We ran r2SCAN on Ni4CuSn (space group C2/m) and found that its volume is 12.1 Å3/atom.
When cubic PdRhYZn (space group F$\bar{4}$3m) is calculated with r2SCAN+D3(BJ)-ATM, the volume is 16.8 Å3/atom.
We ran SevenNet-0 (machine-learned potential) on monoclinic AlGa$_{3}$Pt$_{2}$Sc$_{2}$ (space group Cm) and found that its volume is 17.4 Å3/atom.
When tetragonal LaMg$_{2}$Pd$_{2}$ (space group I4/mmm) is calculated with PBEsol, the volume is 20.9 Å3/atom.
When orthorhombic AlRbSe$_{2}$ (space group Ama2) is calculated with r2SCAN, the volume is 35.5 Å3/atom.
We ran GFN1-xTB (tight binding) on Zr2Ti3VN8 (space group Cm) (remark: doubtful: it relaxed to a cell whose proportions differ from the given one's by over 8%) and found that its volume is 8.9 Å3/atom.
We ran MACE-MPA-0 (machine-learned potential) on orthorhombic Ni$_{2}$SnY$_{2}$ (space group Immm) and found that its volume is 20.1 Å3/atom.
We ran SevenNet-l3i5 (machine-learned potential) on monoclinic Au$_{2}$LaMgZn$_{2}$ (space group C2/m) and found that its volume is 21.1 Å3/atom.
We ran HISS on orthorhombic Ca$_{3}$OS$_{5}$ (space group Imm2) and found that its volume is 22.5 Å3/atom.
When Ti4C3Bi (space group R-3m) is calculated with r2SCAN, the volume is 13.1 Å3/atom.
We ran rVV10 on trigonal CF$_{2}$Sc$_{2}$ (space group P$\bar{3}$m1) and found that its volume is 12.6 Å3/atom.
Measurements on LiCdBO3 (P-1) find a volume of 10.99 Å³/atom (diffraction). We ran r2SCAN+D4 on triclinic lithium cadmium borate (space group P$\bar{1}$) and found that its volume is 10.8 Å3/atom.